C8H10BrNO (P-1): calculated and measured properties

Volume. In the lab it is 10.09 Å³/atom (295 K, diffraction). Calculations give 9.44 Å³/atom with r2SCAN+rVV10, 9.524 Å³/atom with r2SCAN+D3(BJ), 9.631 Å³/atom with rVV10, 9.606 Å³/atom with r2SCAN+D3(BJ)-ATM, 9.41 Å³/atom with SevenNet-0+D3(BJ) (machine-learned potential) and 9.801 Å³/atom with HSE06+D3.